formula, space group, case, experiment, functional, volume [Å³ per atom]
orthorhombic ScPb₂BiO₆, #38, -, -, SevenNet-0+D3(BJ) (machine-learned potential), 14.9
CaTe, F-43m, -, CaTe (Fm-3m): volume 31.93 Å³/atom (diffraction), DFT-PBEsol, 43.0
tetragonal HfZr₂Ti₂N₅, #139, -, -, DFT-PBE, 11.2
tetragonal ordered Ba₀.₈Ca₀.₂O, #139, -, -, rigid-ion Morse (force field), 19.5
cubic K₂WAgBr₆, #225, pressurized to 4 GPa, -, DFT-PBEsol, 26.9
tetragonal ordered RbBr₀.₅Cl₀.₅, #123, -, -, DFT-PBE, 34.9
cubic LaTiO3, Pm-3m, -, volume 12.05 Å³/atom (diffraction), optB88-vdW, 12.3
InAlN2, P3m1, -1% biaxial strain in the (10-10) plane, -, DFT-PBEsol, 12.7
cubic Ba₂ZrSnO₆, #225, pressurized to 6 GPa, -, MACE-MPA-0 (machine-learned potential), 14.4
tetragonal Pb₉TiO₁₁, #75, -1.5% (001) biaxial strain, -, PBE+D3(BJ), 18.6
trigonal LaY₂LuO₆, #156, -, -, DFT-PBE, 14.2
tetragonal Ca₂SrZr₃O₉, #123, -, -, SevenNet-l3i5 (machine-learned potential), 14.5